{"formula": "Lu4CS3", "sg": "I4/mmm", "xc": "r²SCAN", "DOS near EF (about ±0.2 eV) [states/eV per atom]": 0.270}
{"formula": "Hf4N", "sg": "Pm-3m", "xc": "LDA", "DOS near EF (about ±0.2 eV) [states/eV per atom]": 0.806}
{"formula": "NbGe", "sg": "P213", "xc": "GGA-PBEsol", "DOS near EF (about ±0.2 eV) [states/eV per atom]": 0.483}
{"formula": "ZrTiC2", "sg": "Pmmn", "xc": "SG4", "DOS near EF (about ±0.2 eV) [states/eV per atom]": 0.152}
{"formula": "Ti3C2N", "sg": "P-3m1", "case": "+1.6% axial strain in the [1-100] direction", "xc": "GGA-PBEsol", "DOS near EF (about ±0.2 eV) [states/eV per atom]": 0.237, "strain-induced change in total energy [meV atom⁻¹]": 3.755, "uniaxial normal stress (compression negative) [GPa]": 7.704}
{"formula": "Pt3Ni2Au", "sg": "P4/mmm", "xc": "LDA", "DOS near EF (about ±0.2 eV) [states/eV per atom]": 1.503, "spin polarization P close to the Fermi level [%]": -23.95, "largest atomic spin magnetic moment [μB]": 0.512}
{"formula": "RuAl7", "sg": "P4/mmm", "xc": "r²SCAN", "DOS near EF (about ±0.2 eV) [states/eV per atom]": 0.379}
{"formula": "MnFe2Ni", "sg": "I4/mmm", "xc": "OFR2", "remark": "doubtful", "DOS near EF (about ±0.2 eV) [states/eV per atom]": 0.840, "⟨vF⟩ [10⁵ m/s]": 2.772, "spin polarization P close to the Fermi level [%]": -37.38, "largest atomic spin magnetic moment [μB]": 2.653}
{"formula": "WMoSiGe3", "sg": "Cm", "case": "+1% axial strain in the [100] direction", "xc": "SCAN", "DOS near EF (about ±0.2 eV) [states/eV per atom]": 0.148}
{"formula": "ScMo5", "sg": "C2/m", "case": "biaxial ε∥ = -0.75%, (001) plane", "xc": "r²SCAN+SOC", "DOS near EF (about ±0.2 eV) [states/eV per atom]": 0.658, "strain-induced change in total energy [meV atom⁻¹]": 2.303, "mean in-plane normal stress in the tension-positive convention [GPa]": -3.035}
{"formula": "Sr2LaCu", "sg": "P4mm", "case": "on the lattice of Ca2LaCu", "xc": "GGA-PBEsol", "DOS near EF (about ±0.2 eV) [states/eV per atom]": 1.245, "⟨vF⟩ [10⁵ m/s]": 2.350, "intraband plasma frequency ωp (isotropic average) [eV]": 3.079, "intraband plasma energy for polarisation parallel to the basal plane [eV]": 3.323, "free-carrier plasma energy in the c direction [eV]": 2.523, "ρ × λ (directional average) [10⁻¹⁶ Ω m²]": 15.25}
{"formula": "Au3Zn2Al", "sg": "Cmmm", "xc": "r²SCAN+SOC", "DOS near EF (about ±0.2 eV) [states/eV per atom]": 0.210}
{"formula": "RbVI6", "sg": "C2/m", "xc": "GGA-PBEsol", "DOS near EF (about ±0.2 eV) [states/eV per atom]": 0.843, "spin polarization P close to the Fermi level [%]": 57.95, "largest atomic spin magnetic moment [μB]": 1.210}
{"formula": "RhPd5", "sg": "P4/mmm", "case": "-3% equibiaxial strain in (100), other strain components zero", "xc": "rev-vdW-DF2", "DOS near EF (about ±0.2 eV) [states/eV per atom]": 1.897, "strain-induced change in total energy [meV atom⁻¹]": 40.71, "mean in-plane normal stress in the tension-positive convention [GPa]": -16.00}
{"formula": "W5Mo", "sg": "P4/mmm", "case": "fixed Nb5Mo cell", "xc": "HSE06", "DOS near EF (about ±0.2 eV) [states/eV per atom]": 0.391}
{"formula": "TiRhCu", "sg": "C2/c", "case": "+4.5% equibiaxial strain in (010), other strain components zero", "xc": "HSE06", "DOS near EF (about ±0.2 eV) [states/eV per atom]": 0.357, "strain-induced change in total energy [meV atom⁻¹]": 67.12, "mean in-plane normal stress in the tension-positive convention [GPa]": 15.23}
{"formula": "Ca4Fe", "sg": "Pm-3m", "case": "fixed Ca4Pt cell", "xc": "SCAN", "DOS near EF (about ±0.2 eV) [states/eV per atom]": 0.649, "spin polarization P close to the Fermi level [%]": -2.20, "largest atomic spin magnetic moment [μB]": 2.580}
{"formula": "YAg4Al", "sg": "F-43m", "xc": "LDA", "remark": "doubtful: the average over energy may be far from the value at the Fermi level itself, and can even change the other way", "DOS near EF (about ±0.2 eV) [states/eV per atom]": 0.173}
{"formula": "molybdenum disilicide", "sg": "P4/mmm", "xc": "MS-B86bl", "DOS near EF (about ±0.2 eV) [states/eV per atom]": 0.609}
{"formula": "rock-salt germanium carbide", "xc": "GFN1-xTB (tight binding)", "DOS near EF (about ±0.2 eV) [states/eV per atom]": 0.478, "⟨vF⟩ [10⁵ m/s]": 5.484, "total energy with respect to the R3m structure [meV atom⁻¹]": 961.5}
{"formula": "Pd5GeP", "sg": "P4/mmm", "xc": "r²SCAN+rVV10+SOC", "DOS near EF (about ±0.2 eV) [states/eV per atom]": 0.426}
{"formula": "TaWRu3Co3", "sg": "P4mm", "xc": "r²SCAN", "DOS near EF (about ±0.2 eV) [states/eV per atom]": 0.768}
{"formula": "Sn4GeSi3", "sg": "R3m", "xc": "GGA-PBEsol", "remark": "doubtful", "DOS near EF (about ±0.2 eV) [states/eV per atom]": 0.221}
{"formula": "Ti3Au", "sg": "P4/mmm", "case": "+2% equibiaxial strain in (001), other strain components zero", "xc": "BEEF-vdW", "DOS near EF (about ±0.2 eV) [states/eV per atom]": 1.079, "⟨vF⟩ [10⁵ m/s]": 2.026, "strain-induced change in total energy [meV atom⁻¹]": 8.905, "mean in-plane normal stress in the tension-positive convention [GPa]": 4.559}
{"formula": "ZnSnSe", "sg": "P3m1", "case": "fixed HgSnSe cell", "xc": "MS-PBEl", "DOS near EF (about ±0.2 eV) [states/eV per atom]": 0.135}
{"formula": "molybdenum", "case": "biaxial ε∥ = +0.8%, (110) plane", "xc": "r²SCAN", "DOS near EF (about ±0.2 eV) [states/eV per atom]": 0.572, "⟨vF⟩ [10⁵ m/s]": 8.180, "intraband plasma frequency ωp (isotropic average) [eV]": 8.566, "ρ × λ (directional average) [10⁻¹⁶ Ω m²]": 6.324, "strain-induced change in total energy [meV atom⁻¹]": 2.709, "mean in-plane normal stress in the tension-positive convention [GPa]": 3.505, "experimental value": "Mo (Im-3m): product of resistivity and mean free path = 7.7 10⁻¹⁶ Ω m² (film, 295 K, by Fuchs' model, Fuchs-Sondheimer fit of resistivity against thickness); unstrained Mo (Im-3m): plasma energy = 7.5 eV"}
{"formula": "Zr2MoAg", "sg": "P4/mmm", "xc": "MS-PBEl", "DOS near EF (about ±0.2 eV) [states/eV per atom]": 0.832, "⟨vF⟩ [10⁵ m/s]": 3.892}
{"formula": "BaCa", "sg": "P63/mmc", "xc": "r²SCAN", "DOS near EF (about ±0.2 eV) [states/eV per atom]": 1.213, "⟨vF⟩ [10⁵ m/s]": 2.592, "intraband plasma frequency ωp (isotropic average) [eV]": 2.158, "intraband plasma energy for polarisation parallel to the basal plane [eV]": 2.236, "free-carrier plasma energy in the c direction [eV]": 1.993, "ρ × λ (directional average) [10⁻¹⁶ Ω m²]": 36.48}
{"formula": "ScPtRhIn", "sg": "F-43m", "xc": "WC", "DOS near EF (about ±0.2 eV) [states/eV per atom]": 0.743, "⟨vF⟩ [10⁵ m/s]": 4.559}
{"formula": "Co4Si", "sg": "I4/m", "xc": "AM05", "DOS near EF (about ±0.2 eV) [states/eV per atom]": 1.333, "spin polarization P close to the Fermi level [%]": -57.09, "largest atomic spin magnetic moment [μB]": 1.182}
{"formula": "Sr2LiSi", "sg": "Amm2", "case": "fixed Sr2CuSi cell", "xc": "rev-vdW-DF2", "DOS near EF (about ±0.2 eV) [states/eV per atom]": 0.675, "⟨vF⟩ [10⁵ m/s]": 2.693}
{"formula": "Nb5Ag", "sg": "Cmmm", "case": "-3% axial strain in the [100] direction", "xc": "HSEsol", "DOS near EF (about ±0.2 eV) [states/eV per atom]": 0.742}